Simulation summary

Q: What does LAK give for Pd2AsPBr2 [P2_1] (remark: doubtful: it includes the strain energy of another functional's geometry)?
A: The E_mix (ref. PdPBr and PdAsBr, both P212121) is -16.84 meV atom⁻¹.

Q: What does PBE+D3(BJ) give for NbBiCl [P3m1]?
A: The E_form is -0.47 eV/atom.

Q: What does DFT (LDA) give for Ba3BPO3 [P6_3/mmc]?
A: The calculated widest band gap in the vicinity of the Fermi level is 1.305 eV and the calculated E_gap (HOMO-LUMO) is 1.305 eV.

Q: What does PBE+D3(BJ) give for a P-on-Se substitution (PSe) (next to 3 Mo) in TaMoSe4 [P-6m2] (site fraction 1/16) (remark: doubtful)?
A: The D(E) averaged from about 0.4 eV below to about 0.4 eV above EF is 0.466 states/eV per atom.

Task: estimate the DFT (LDA) result for the (100) surface of IrPtO4 [P-421m] (6.9 Å film).
Answer: D(E) averaged from about 0.2 eV below to about 0.2 eV above EF 0.833 states/eV per atom

Q: What does DFT-PBEsol give for Ti2TaNbSi8 [Pm]?
A: The V/N is 14.3 Å3/atom.

Task: estimate the PBE+D3 result for a (0001) slab of alpha-quartz BeF2 [P3_121] (thickness t = 8.8 Å) (remark: doubtful: it includes the strain energy of another functional's geometry).
Answer: surface energy σ 0.94 J/m²

Q: What does DFT (LDA) give for a Cd-on-Al substitution (CdAl) in ordered In0.75Al0.25P [P-42m] (-2.4% biaxial strain in the (001) plane, 1/4 doping)?
A: The calculated widest band gap in the vicinity of the Fermi level is 1.150 eV and the calculated E_gap (HOMO-LUMO) is 0.000 eV.
In the lab, In0.75Al0.25P (alloy, P63mc) shows a band gap of 2.05 eV (nanostructure, 300 K, cathodoluminescence).

Q: What does HSE06@PBE give for a (010) slab of monoclinic ZrO2 (thickness t = 10.5 Å)?
A: The electron affinity (EA) is 1.32 eV.
In experiments on ZrO2 (phase not stated), the electron affinity is 2.5 eV.

Q: What does HSE06@PBE give for ordered Sn0.5Ge0.5O2 [P-42_1m]?
A: The calculated min. direct gap is 2.795 eV.

Task: estimate the DFT-HSE06 result for a nanosheet of GeSb2Te4 [R3m] (1 monolayer) (remark: doubtful).
Answer: electron affinity (EA) 4.12 eV

Q: What does DFT-PBEsol give for Ti2Ni2GeSi [Pmn21]?
A: The D(E) averaged from about 0.4 eV below to about 0.4 eV above EF is 0.509 states/eV per atom.

Q: What does DFT-PBEsol give for diamond (C)?
A: The calculated VBM–CBM gap is 4.02 eV.
Measurements on C (Fd-3m) find a band gap of 5.47 eV (diamond).

Q: What does DFT-PBE give for Ru3Ag [P4/mmm]?
A: The D(E) averaged from about 0.2 eV below to about 0.2 eV above EF is 1.285 states/eV per atom.

Q: What does DFT-PBE give for a neutral vacancy on the Sn sublattice (VSn) in cubic BaSnO3 [Pm-3m] (40-atom simulation cell)?
A: The average nearest-neighbor outward relaxation at the defect site is 0.112 Å and the maximum atomic displacement in the host lattice is 0.131 Å.

Q: What does PBE+D3(BJ) give for a (11-20) slab of ordered Mg0.75Zn0.25O [R-3m] (thickness t = 4.5 Å)?
A: The valence band maximum below the vacuum level is 3.94 eV.

Q: What does DFT (LDA) give for Hf4ZrSe10 [C2/m] (remark: doubtful)?
A: The average electron effective mass is 0.45 m0.

Q: What does DFT-PBEsol give for a (100) slab of gamma-Nb4N3 (thickness t = 8.7 Å)?
A: The ⟨dNN⟩ is 2.118 Å, the film thickness measured between the outermost atomic centers is 6.966 Å and the min. internuclear distance is 2.058 Å.

Task: estimate the MACE-MPA-0 (machine-learned potential) result for a neutral Se-on-S antisite defect (SeS) (next to 2 Hf and 1 Ti) in HfTiS2Se2 [Pm] (24 atoms per supercell, pure elements as reference) (remark: doubtful: it includes the strain energy of another functional's geometry).
Answer: formation enthalpy 0.36 eV

Q: What does DFT-PBE give for a (010) slab of ordered Hf0.5Zr0.5Si [P2_1/m] (thickness t = 5.7 Å)?
A: The surface energy σ is 1.80 J/m².

Task: estimate the DFT-PBEsol result for a (010) slab of B3AlP2As2 [Cm] (thickness t = 6.8 Å).
Answer: surface energy σ 1.02 J/m²

Q: What does PET-OMat-S+D3(BJ) (machine-learned potential) give for a nanosheet of BiScSTe2 [R3m] (1 monolayer)?
A: The cleavage energy Ecl is 0.59 J/m².

Task: estimate the DFT-PBEsol result for a (11-20) slab of Al2CTe [R3m] (thickness t = 5.4 Å).
Answer: ⟨dNN⟩ 2.093 Å, film thickness measured between the outermost atomic centers 4.521 Å and min. internuclear distance 1.863 Å

Q: What does r2SCAN+D3(BJ) give for Bi2Sb2S3Te3 [Cm]?
A: The V/N is 29.2 Å3/atom.